DFT results

Zr4C3O [Pm-3m] | DFT (r2SCAN) | resistivity at 300 K of a square wire 8 nm wide in r2SCAN: 34.6 μΩ cm
Hf₂ReSi₂ [P4/mbm] | DFT (r2SCAN) | net moment: 0.00 μB per atom
BaLaP₂Pd₂ [P2₁] | DFT (r2SCAN) | spin polarisation of the current, negative for the minority spin: 0.0 % | lowest plasma frequency of any direction: 1.87 eV | highest plasma frequency of any direction: 2.38 eV | resistivity times mean free path: 30.8 10⁻¹⁶ Ω m² | resistivity times mean free path, along the best axis: 25.3 10⁻¹⁶ Ω m² | resistivity times mean free path, along the worst axis: 40.5 10⁻¹⁶ Ω m²
Ir₂S₄Zn [Fd3̄m] | r2SCAN+rVV10 | density: 7.77 g/cm³ | energy above competing phases: 18 meV/atom | cohesive energy: 4.80 eV/atom
N₂NaRe [P6₃/mmc], temperature: 300 | DFT (r2SCAN) | lattice thermal conductivity in its best direction at 300 K by the Boltzmann equation in r2SCAN: 102.02 W/(m K) | lattice thermal conductivity in r2SCAN at 300 K in the worst direction: 9.44 W/(m K) | ratio of the lattice thermal conductivity in r2SCAN at 300 K in the best direction to that in the worst: 10.8 | mean lattice thermal conductivity with one isotope of each element at 300 K by the Boltzmann equation in r2SCAN: 72.53 W/(m K) | mean width of the phonons, as a share of their frequency, at 300 K by the Boltzmann equation in r2SCAN: 0.5 % | free path beyond which half of the heat is carried at 300 K by the Boltzmann equation in r2SCAN: 106.7 nm
Al₅Pt₄Si₃ [P4̄3m] | DFT (r2SCAN) | density: 8.40 g/cm³ | energy above competing phases: 9 meV/atom | cohesive energy: 5.40 eV/atom | states at Fermi level: 0.31 per eV per atom
InNiPtSb [P3m1] | DFT (r2SCAN) | phonon-limited resistivity at 300 K along the best direction: 6.37 μΩ cm | ratio of the highest to the lowest resistivity by direction: 3.23 | phonon-limited resistivity at 77 K by Ziman's formula in r2SCAN: 1.54 μΩ cm | rise of the phonon-limited resistivity with temperature at 300 K in r2SCAN: 0.351 % per K | Drude lifetime of the electrons at 300 K in r2SCAN: 14.2 fs | plasma energy in r2SCAN: 6.44 eV
F₁₅Hg₈O₄Sb₃ [P1] | DFT (r2SCAN) | density: 6.57 g/cm³ | cohesive energy: 2.91 eV/atom
BaSb₈Zn [P4/nmm] | DFT (PBEsol) | volume: 28.8 Å³ per atom
CaIrB [P-6m2] | DFT (r2SCAN) | ratio of the second-greatest to the greatest of the three principal plasma energies: 1 | redness a* less yellowness b*: 10
wurtzite-stannite CdCu₂GeS₄ | DFT (r2SCAN) | volume: 19.8 Å³ per atom [measured: volume 19.85 Å³/atom (diffraction)]
ZrSb3 [Im-3m] | r2SCAN+rVV10 | width of the hyperbolic range of photon energy: 0.00 eV | chroma C*: 11 | lightness L*: 83 | redness a*: -3 | yellowness b*: 10 | least plasma energy over polarisations: 6.47 eV
NSc₃Sn [Pm3̄m] | DFT (PBEsol) | density: 5.20 g/cm³ | states at Fermi level: 0.57 per eV per atom
CuRhRuSn [F4̄3m] | DFT (PBEsol) | density: 11.13 g/cm³ | states at Fermi level: 1.03 per eV per atom
MgTeZr₂ [Fm3̄m] | r2SCAN+rVV10 | net moment: 0.00 μB per atom
PrMgPd2 [Fm-3m] | DFT (r2SCAN) | density: 7.62 g/cm³ | energy above competing phases: 110 meV/atom | states at Fermi level: 0.54 per eV per atom
LiOsV₂ [Fm3̄m] | DFT (r2SCAN) | net moment: 0.00 μB per atom
B₂C₂Y [Pbcn] | PBEsol, Reuss's bound at 300 K | Reuss bulk modulus at 300 K by PBEsol: 164.7 GPa [measured: B2C2Y (P4/mbm): bulk modulus 116 GPa (polycrystal)]
CsF₃Sn [Cc] | r2SCAN+rVV10 | volume: 21.1 Å³ per atom [measured: CsF3Sn (P21/c): volume 22.72 Å³/atom (296 K, diffraction)]
Br₂CdSb₂ [P3̄m1], non-spin-polarized | rev-vdW-DF2 | energy of formation: -0.48 eV per atom
Br₆CuRb₂Rh [R3̄] | r2SCAN+rVV10 | net moment: 0.00 μB per atom
AlBe₂LiS₄ [I4̄] | G0W0 from r2SCAN | least direct gap by G0W0 from r2SCAN: 5.03 eV | excess of the least direct gap over the band gap by G0W0 from r2SCAN: 0.00 eV
Na4AsH [I41/a] | DFT (r2SCAN) | density: 1.91 g/cm³ | energy above competing phases: 66 meV/atom | cohesive energy: 1.98 eV/atom
PbTiO3 [Amm2] | DD-r2SCANH with spin-orbit coupling | calculated band gap: 3.55 eV